First-principles data

Task: estimate the TASK result for a (001)-oriented ordered Cd0.5Hg0.5Te surface (Pnma, No. 62) (d_slab = 12.0 Å).
Answer: ionisation energy 4.77 eV

Q: What does mBEEF give for the (11-20) surface plane of potassium scandium selenide (KScSe2) (R3m, No. 160) (d_slab = 17.7 Å)?
A: The ionisation energy is 4.72 eV.

Task: estimate the HSE03 result for a (11-20)-oriented Ga2InBAs4 surface (R3m, No. 160) (d_slab = 3.9 Å).
Answer: ionisation energy 5.64 eV

Task: estimate the r²SCAN result for a (11-20)-oriented ZrLaSbO6 surface (P312, No. 149) (d_slab = 8.1 Å).
Answer: ionisation energy 6.89 eV

Q: What does HSE06 give for a (11-20)-oriented Sn2Pb3STe4 surface (R3m, No. 160) (d_slab = 8.9 Å)?
A: The ionisation energy is 4.92 eV.

Task: estimate the HSE06 result for a (101)-oriented anatase titania surface (I41/amd, No. 141) (d_slab = 7.0 Å).
Answer: ionisation energy 8.70 eV
When it is measured, the ionisation energy is 8.07 eV ((101) face, photoelectron spectroscopy).

Task: estimate the TM result for the (010) surface plane of calcium lanthanum copper telluride (CaLaCuTe3) (P21/m, No. 11) (d_slab = 8.6 Å).
Answer: ionisation energy 4.64 eV

Task: estimate the PBEsol result for a sheet of HfSnPtSe6 (Cm) (1 layer).
Answer: ionisation energy 5.56 eV

Task: estimate the PBEsol result for the (001) surface plane of scandium niobium oxide (ScNb2O6) (P21/c, No. 14) (d_slab = 11.3 Å).
Answer: ionisation energy 4.93 eV

Task: estimate the r2SCAN+D3(BJ)-ATM result for a Cl dopant on an I site (site 1 of 2) in a sheet of zirconium diiodide (1 of 24 replaced).
Answer: ionisation energy 4.29 eV

Q: What does HLE17 give for a (100)-oriented ordered AlP0.6As0.4 surface (C2, No. 5) (d_slab = 13.2 Å)?
A: The ionisation energy is 6.15 eV.

Task: estimate the N12-SX result for the (110) surface plane of cesium lutetium silver fluoride (Cs2LuAgF6) (Fm-3m, No. 225) (d_slab = 6.4 Å).
Answer: ionisation energy 6.70 eV

Q: What does HSE06 give for the (010) surface plane of cesium lead arsenide (CsPbAs) (R3m, No. 160) (d_slab = 19.6 Å)?
A: The ionisation energy is 2.88 eV.

Q: What does LDA give for a neutral Se vacancy defect (next to 2 Sb and 1 Sc) in a sheet of ScSbSe2Te (30 atoms per supercell) (remark: doubtful)?
A: The ionisation energy is 4.66 eV.

Q: What does HSE06 give for a (001)-oriented SnCuSbSe3 surface (P21/m, No. 11) (d_slab = 8.7 Å)?
A: The ionisation energy is 4.85 eV.

Q: What does r2SCAN+D3(BJ) give for a (100)-oriented ordered MgSe0.8Te0.2 surface (I-4m2, No. 119) (d_slab = 8.6 Å)?
A: The ionisation energy is 5.80 eV.

Task: estimate the WC result for neutral Sn on the Se site (2-fold site) in a sheet of Sn3Se3S (28 atoms per supercell) (remark: doubtful).
Answer: ionisation energy 4.50 eV

Q: What does r2SCAN+rVV10 give for the (001) surface plane of calcium chromium nitride (Ca3CrN3) (Cmcm, No. 63) (d_slab = 10.0 Å)?
A: The ionisation energy is 3.27 eV.

Task: estimate the HSE06 result for the (10-10) surface of InGeBr3 (R-3) (8.4 Å film).
Answer: ionisation energy 5.92 eV

Q: What does HSE06 give for a 2D form of tungsten telluride (P-6m2, No. 187) (3L)?
A: The ionisation energy is 4.94 eV.

Task: estimate the HSE12 result for a (11-20)-oriented ordered Cs0.5K0.5ZnAs surface (P-3m1, No. 164) (d_slab = 8.4 Å).
Answer: ionisation energy 3.95 eV

Task: estimate the HSE06 result for a 2D form of MnTe2S6 (C2/m, No. 12) (1 ML).
Answer: ionisation energy 5.89 eV

Q: What does r²SCAN give for a (11-20) thin film of potassium ytterbium sulfide (KYbS2) (~8 Å thick) (remark: 4f levels left out)?
A: The ionisation energy is 4.75 eV.

Task: estimate the r2SCAN+D4 result for the (11-20) surface of CdZn2S3 (R3m) (3.9 Å film).
Answer: ionisation energy 6.41 eV